Benchmark for SrCd2Ge2 (I4/mmm)

Lattice constant a
- calculated, DFT (PBEsol): 4.459 Å
- calculated, DFT (r2SCAN): 4.542 Å
- expt.: 4.56 Å (diffraction)

Lattice constant c
- calculated, DFT (r2SCAN): 11.6 Å
- calculated, DFT (PBEsol): 11.68 Å
- expt.: 11.63 Å (ThCr2Si2 type, X-ray diffraction)

Density
- calculated, r²SCAN+rVV10: 6.46 g/cm³
- calculated, DFT (PBEsol): 6.52 g/cm³
- calculated, DFT (r2SCAN): 6.35 g/cm³
- calculated, DFT (PBE): 6.15 g/cm³
- expt.: 6.28 g/cm³ (ThCr2Si2 type, X-ray density, X-ray diffraction)

Volume
- calculated, r²SCAN+rVV10: 23.53 Å³/atom
- calculated, PET-OMAD-S (machine-learned potential): 23.24 Å³/atom
- calculated, DFT (PBEsol): 23.23 Å³/atom
- calculated, DFT (r2SCAN): 23.94 Å³/atom
- calculated, DFT-LDA: 22.31 Å³/atom
- calculated, r²SCAN+SOC: 23.9 Å³/atom
- calculated, SevenNet-l3i5 (machine-learned potential): 24.86 Å³/atom
- calculated, optB88-vdW: 25.28 Å³/atom
- calculated, MACE-MPA-0 (machine-learned potential): 24.31 Å³/atom
- calculated, DFT (PBE): 24.71 Å³/atom
- expt.: 24.18 Å³/atom (diffraction)